DFT results

We ran LDA on β-silver aluminium oxide and found that its calculated band gap is 0.75 eV. When it is measured, the band gap is 2.83 eV.

When the EuNiSi2 (001) surface (Cmcm) (film thickness 4.0 Å) is calculated with HSE06 (remark: not the ground state), the calculated band gap is 0.00 eV.

When a freestanding sheet of InGa5Te4S2 (Cm) (1L) is calculated with rVV10, the calculated band gap is 1.27 eV.

We ran PBEsol on the Co5Si (110) surface (P4/mmm) (film thickness 3.6 Å) and found that its calculated band gap is 0.00 eV.